formula	symmetry	functional	remark	E_form [eV atom⁻¹]	observed
PdPt3	Pm-3m	PET-OMAD-S (machine-learned potential)	-	-0.04	-
cubic RuNbSi	F-43m	GGA-PBEsol	-	-0.33	-
hexagonal CuLaSi	P63/mmc	PET-OMAD-S (machine-learned potential)	doubtful: it relaxed to a cell whose proportions differ from the given one's by over 8%	-0.60	-
rhombohedral silver bismuth telluride	R-3m	DFT-LDA	doubtful: it includes the strain energy of another functional's geometry	-0.12	-
tetragonal CSiGe2	P-4m2	PET-OMAD-S (machine-learned potential)	-	0.46	-
tetragonal Ru3TaAl2	P4/mmm	vdW-DF-cx	-	-0.64	-
tetragonal IrHf2	I4/mcm	GGA-PBEsol	-	-0.71	-
PbSnSeTe	R3m	GGA-PBEsol	-	-0.40	-
rhombohedral TiWN	R3m	r²SCAN	-	-0.78	-
tetragonal Ni2CaP2	I4/mmm	GGA-PBEsol	-	-0.95	-
tetragonal WZrN	P4/nmm	GGA-PBEsol	-	-0.30	-
tetragonal WTaGe4	P4/mmm	GGA-PBEsol	-	-0.16	-
CoPtNiAl3	P4mm	DFT-LDA	doubtful: it includes the strain energy of another functional's geometry	-0.76	-
tetragonal AgCaTeF	P4/nmm	GGA-PBEsol	-	-1.89	-
cubic CsCdCl3	Pm-3m	GGA-PBEsol	-	-1.53	CsCdCl3 (6-layer polytype, P63/mmc): formation enthalpy -873 kJ/mol (powder, 298.1 K, solution calorimetry)
TaNb	Pm-3m	r²SCAN	-	0.01	-